Simulation summary

Task: estimate the BLYP result for Zr3Pt2Si4 (C2/m).
Answer: volume 17.9 Å³/atom

Q: What does DFT-LDA give for CoAgInBi (Pmn21) (-2.25% uniaxial deformation along [100], cell otherwise fixed)?
A: The theoretical band gap is 0.00 eV.

Q: What does rev-vdW-DF2 give for C10HgMn2O10 (P-1) (at a pressure of 1.5 GPa)?
A: The hole mass (harmonic mean over directions) is 3.220 m_e.

Task: estimate the HSE06 hybrid DFT result for Pb2Sc2O5 (P4/mmm).
Answer: formation energy -2.33 eV/atom

Q: What does BLYP give for CsInBiH (P3m1) ((0001) in-plane biaxial strain of +2%, no out-of-plane cell relaxation)?
A: The energy relative to the unstrained cell is 4.102 meV/atom and the mean in-plane stress, positive in tension is 0.837 GPa.

Q: What does r2SCAN meta-GGA give for MgTiCl6 (P3)?
A: The formation energy is -1.86 eV/atom.

Task: estimate the DFT-LDA result for MoReTe4 (P-6m2).
Answer: density of states within about 0.2 eV of the Fermi level 0.601 states/eV per atom

Task: estimate the vdW-DF result for VSb3Se8 (R-3m).
Answer: net magnetic moment 0.13 μB/atom

Q: What does r2SCAN+D3(BJ) give for VPt3Se4Te4 (P3m1) (ferromagnetic (10-10) planes stacked antiferromagnetically)?
A: The theoretical band gap is 0.00 eV.

Q: What does TM give for Ag12Bi3Sn (P4/mmm)?
A: The formation energy is 0.02 eV/atom.

Q: What does DFT (PBEsol) give for InSnO3 (P-31m) (remark: without LO-TO splitting)?
A: The highest zone-center phonon frequency is 684 cm-1.

Experiment gives CdTiO3 (phase not stated) a formation enthalpy of -1231.8 kJ/mol (298 K).
Task: estimate the DFT-LDA result for perovskite cadmium titanate (Pnma) (remark: doubtful: it includes the strain energy of another functional's geometry).
Answer: formation energy -2.54 eV/atom

Q: What does SevenNet-0 (machine-learned potential) give for Zr2WMoS8 (Pmm2) (remark: doubtful: it includes the strain energy of another functional's geometry)?
A: The formation energy is -1.05 eV/atom.

Task: estimate the DFT (PBEsol) result for Ir2NiCuAl4 (Amm2).
Answer: elastic Debye temperature 414.2 K

Task: estimate the r2SCAN meta-GGA result for C4H9NO4Se (Pc) (at 1 GPa).
Answer: theoretical band gap 4.12 eV

In the lab, NaSbF6 (Fm-3m) shows a volume of 17.13 Å³/atom (diffraction).
Q: What does DFT (PBEsol) give for NaSbF6 (sodium hexafluoroantimonate) (Fm-3m)?
A: The volume is 18.4 Å³/atom.